Task: estimate the r2SCAN+D3(BJ) result for N incorporated on the C sublattice (N_C) (next to 1 Hf and 3 Si) in HfSiC2 (P3m1) (substituted fraction x = 1/18) (remark: doubtful).
Answer: substitution energy E_sub -0.71 eV

Task: estimate the r2SCAN0 result for a neutral vacancy on the N sublattice (V_N) (site 5 of 6) in ZnAl6SiN8 (Pm) (simulation box of 32 atoms) (remark: doubtful).
Answer: computed largest spacing between adjacent energy levels near the Fermi level 2.396 eV

Task: estimate the PBE result for δ-TiH2 (Fm-3m).
Answer: V/N 7.2 Å³ per atom
When TiH2 (Fm-3m) is measured, the volume is 7.42 Å³/atom (diffraction).

Task: estimate the SevenNet-0 (machine-learned potential) result for a neutral vacancy on the O sublattice (V_O) (next to 2 Ti) in orthorhombic perovskite BaTiO3 (vs. pure elements, 30 atoms/cell).
Answer: E_f 5.51 eV

Q: What does PET-OMAD-S (machine-learned potential) give for a neutral Cu-on-Mo antisite (Cu_Mo) in WMoCuAl5 (P4/mmm) (vs. pure elements, 32 atoms/cell)?
A: The E_f is 0.78 eV.

Task: estimate the PBE0@PBE result for rocksalt BaS (Fm-3m).
Answer: computed electronic band gap 3.72 eV
Experiment gives BaS (Fm-3m) a band gap of 3.81 eV (NaCl structure, 2 K, indirect, X-Gamma).

Q: What does r2SCAN give for Ga incorporated on the Al sublattice (Ga_Al) in RuPtAl2 (Fm-3m) (with 6.25% gallium) (remark: doubtful)?
A: The density of states within about 0.4 eV of the Fermi energy is 0.299 states/eV per atom.

Q: What does r2SCAN give for the (001) surface of Sc2GaN3 (I4/mmm) (13.2 Å film)?
A: The computed minimum direct energy gap is 0.660 eV.

Q: What does r2SCAN give for Fe3Co4In (Pmmm)?
A: The density of states within about 0.4 eV of the Fermi energy is 0.288 states/eV per atom, the near-E_F spin polarization is 3.44 % and the largest local magnetic moment (spin contribution) is 3.076 μB.

Q: What does r2SCAN give for the (010) surface of RuPdGe2 (Pmn21) (11.6 Å film)?
A: The mean nearest-neighbor separation is 2.486 Å, the slab thickness between the outermost nuclei is 10.67 Å and the minimum interatomic distance is 2.475 Å.

Task: estimate the PBE result for a (11-20) slab of GaAl2PAs2 (P3m1) (film thickness 4.0 Å).
Answer: γ_surf 0.57 J/m²

Task: estimate the revPBE result for a neutral Zr-on-Co antisite (Zr_Co) in Co2ZrSi2 (I4/mmm) (vs. pure elements, 25 atoms/cell) (remark: doubtful: it includes the strain energy of another functional's geometry).
Answer: E_f 3.44 eV